Compound, Space group, System, measured, Method, Theoretical band gap [eV]
FrKAlAgCl6, F-43m, -, -, r²SCAN, 2.9
rock-salt InAs, Fm3̄m, P = 2 GPa, "InAs (zinc blende, F-43m) at ambient pressure: band gap = 0.42 eV", HSE, 0.0
tetragonal Y₄Au₃Zn, P4/mmm, -, -, SCAN+rVV10, 0.0
orthorhombic Na₂AgAuTe₂, Ama2, -, -, HSE03, 0.3